Simulation summary

| Formula | Symmetry | Case | Functional | Remark | Calculated band gap [eV] | measured |
|---|---|---|---|---|---|---|
| trigonal RuIrCo | P3m1, No. 156 | uniaxial strain ∥ [11$\bar{2}$0]: +1% | AM05 | - | 0.00 | - |
| cubic BaSnO$_{3}$ | - | in the PbSnO$_{3}$ lattice | PBE | - | 0.82 | unstrained BaSnO3 (Pm-3m): band gap = 3.15 eV (powder, diffuse reflectance) |
| monoclinic WMoTe$_{4}$ | Pm, No. 6 | (001) plane strained biaxially by -2% | PBE+D3(BJ) | - | 0.00 | - |
| CrAu4 | I4/m | +1% uniaxial strain along [100], other dimensions held | PBEsol | - | 0.00 | - |
| tetragonal In$_{2}$CN | P4/mmm, No. 123 | - | LDA | - | 0.00 | - |
| Zn2SSe | R3m | -0.8% uniaxial strain along [0001] | HSE06@PBE | - | 2.62 | - |
| CaAgAs | P-62m | +1.6% biaxial strain in the (0001) plane | PBE+D3(BJ) | - | 0.00 | - |
| hexagonal InBNAs | P$\bar{6}$m2, No. 187 | - | RPBE+D3 | - | 0.55 | - |
| trigonal Hg$_{4}$Sn$_{2}$S$_{5}$Te | P3m1, No. 156 | - | r2SCAN | - | 0.00 | - |
| tetragonal CuMnO$_{2}$ | P4/mmm, No. 123 | at 4.5 gigapascals | PBE | - | 0.00 | - |
| monoclinic YGaAl$_{2}$N$_{4}$ | C2/m, No. 12 | in the YScAl$_{2}$N$_{4}$ lattice | WC | - | 1.69 | - |
| tetragonal PbSnO$_{3}$ | P4mm, No. 99 | - | MS2 | - | 1.62 | PbSnO3 (Fd-3m): band gap = 2.8 eV (powder, UV-vis diffuse reflectance) |
| tetragonal NaLaSbI | P4/mmm, No. 123 | - | PBE | doubtful: the gap is so narrow that the bands may be crossed or inverted | 0.06 | - |
| trigonal InGaBiCl | P3m1, No. 156 | - | rev-vdW-DF2 | - | 0.00 | - |
| 3R-WS$_{2}$ | R3m, No. 160 | (10$\bar{1}$0) plane strained biaxially by +2% | HSE06@PBE | - | 1.48 | unstrained WS2 (3R, R3m): optical gap = 2.07 eV |
| cubic PbMgFeH$_{6}$ | F$\bar{4}$3m, No. 216 | at 4 gigapascals | HSEsol | - | 2.24 | - |